Simulation summary

CdCl2-type nickel(II) chloride, +2% biaxial strain in the (0001) plane, other dimensions held | LDA (remark: without LO-TO splitting) | maximum zone-center phonon frequency (no LO-TO splitting) 277 cm^-1
wurtzite lithium fluoride | PBE0@PBE | calculated VBM–CBM gap 10.6 eV; vs measured: LiF (Fm-3m): band gap = 13.7 eV (single crystal, direct)
CoInO$_2$ (space group P4$_1$2$_1$2, No. 92) | PBE+U | cell parameter a 5.888 angstrom | cell length c 7.121 angstrom
Ti2SiGe (space group C2/m) | GGA-PBE | shortest Ti–neighbor distance in the first coordination shell 2.591 angstrom | maximum distance from Ti to its first-shell neighbors 3.118 angstrom
P$_2$S$_6$Sn, 2D sheet, +4% biaxial strain in its plane | HSE | ionization potential 7.3 eV
Cu$_2$InO$_4$Sc (space group P-3m1, No. 164) | GGA-PBEsol | stiffness matrix element C33 366.1 GPa | stiffness matrix element C44 18.52 GPa
cubic titanium monocarbide | GGA-PBEsol (remark: without LO-TO splitting) | maximum zone-center phonon frequency (no LO-TO splitting) 542 cm^-1
cadmium telluride, +1.2% uniaxial strain along [111] | HSE | calculated E$_g$^dir 1.243 eV; vs measured: unstrained CdTe (F-43m): band gap = 1.47 eV (300 K)
AlIn$_2$N$_3$ (space group Immm, No. 71) | CHGNet 0.3.0 (machine-learned potential) | V/N 12 Å3/atom
dinickel germanide (space group P6$_3$/mmc, No. 194) | WC | electronic density of states near the Fermi level (within about 0.2 eV) 0.613 states/eV per atom
Na2LiClBr2 (space group P3m1), -2% biaxial strain in the (0001) plane | GW (G0W0@LDA) | calculated VBM–CBM gap 6.6 eV
B$_3$Ga$_2$N$_3$P$_2$ (space group Cm, No. 8) | GGA-PBE | hole effective mass (harmonic mean over directions) 0.366 mₑ
ordered Ba$_{0.5}$Ca$_{0.5}$TiO$_3$ (space group Amm2, No. 38) | GGA-PBEsol | crystal density 5.049 g/cm³ | avg. NN distance r$_{NN}$ 2.024 angstrom | cell parameter a 7.782 angstrom | length of lattice vector b 5.561 angstrom | cell length c 5.611 angstrom | ⟨d$_{NN}$⟩ (Ca site, 12-fold coordination) 2.747 angstrom
C$_3$Hf$_2$Si$_3$Sn$_2$ (space group R3m, No. 160) | r²SCAN | electronic density of states near the Fermi level (within about 0.2 eV) 0.281 states/eV per atom
Hf$_2$N$_4$TaZr (space group Cmmm, No. 65) | GGA-PBEsol | electronic density of states near the Fermi level (within about 0.2 eV) 0.342 states/eV per atom
CrPbO4 (space group Cmmm), +1% biaxial strain in the (001) plane | GGA-PBEsol | maximum distance from Pb to its first-shell neighbors 2.234 angstrom | out-of-plane strain ε$_⊥$ for the (001) orientation -0.723 %
GeHgIr$_4$Mn$_2$ (space group R-3m, No. 166) | SevenNet-l3i5 (machine-learned potential) | formation energy per atom 0.0 eV/atom
TiMoVN3 (space group Imm2) | PET-OMat-S (machine-learned potential) | formation energy per atom -1.0 eV/atom
ordered Ge$_{0.5}$Sn$_{0.5}$Cl$_2$, 2D sheet | HSE03 | calculated E$_g$^dir 3.501 eV
scandia (space group R-3c, No. 167), -3% uniaxial strain along [1-100], other dimensions held | HSE03 | calculated E$_g$^dir 6.006 eV; vs measured: unstrained Sc2O3 (Ia-3): optical gap = 5.65 eV (polycrystal, Tauc analysis of the UV absorption edge)
cesium chloride (space group P6$_3$/mmc, No. 194) | GGA-PBE (remark: doubtful: it includes the strain energy of another functional's geometry) | energy relative to the rock-salt phase 44.24 meV atom⁻¹
ordered ZnS$_{0.5}$Se$_{0.5}$ (space group P3m1, No. 156), at 3 GPa | GGA-PBE (remark: without LO-TO splitting) | maximum zone-center phonon frequency (no LO-TO splitting) 333 cm^-1
WMo3S8 (space group P-6m2) | HSEsol | calculated VBM–CBM gap 1.4 eV
Mn3Co6Ga2Si (space group I4/mmm), +1% biaxial strain in the (001) plane | GGA-PBE | magnetic moment 1.1 μB per atom
HfNbS$_4$, 2D sheet, +2% biaxial strain in its plane | r²SCAN | electronic density of states near the Fermi level (within about 0.2 eV) 0.435 states/eV per atom
TiCo6Ge3Si3 (space group P3m1), -3% biaxial strain in the (0001) plane | r²SCAN | magnetic moment 0.1 μB per atom
F$_3$Ga$_2$In$_2$P$_3$ (space group R3, No. 146) | LDA | cell parameter a 6.412 angstrom | cell length c 16.63 angstrom | crystal density 4.366 g/cm³ | avg. NN distance r$_{NN}$ 2.217 angstrom
ordered GaTe$_{0.25}$Se$_{0.625}$S$_{0.125}$ (space group P3m1, No. 156) | HSE06@PBE | calculated E$_g$^dir 0.976 eV
ordered Sc$_{0.25}$In$_{0.5}$Al$_{0.25}$N (space group C2/m, No. 12) | MACE-MPA-0 (machine-learned potential) | formation energy per atom -0.6 eV/atom
LaSb2FeO6 (space group R3) | LDA (VWN) | magnetic moment 0.5 μB per atom
ordered Hg$_{0.5}$Cd$_{0.5}$Se$_{0.5}$Te$_{0.5}$ (space group Pmm2, No. 25) | LDA | V/N 30 Å3/atom
ordered GaTe$_{0.5}$Se$_{0.5}$, 2D sheet, +2% biaxial strain in its plane | HSE (remark: doubtful) | ionization potential 6.2 eV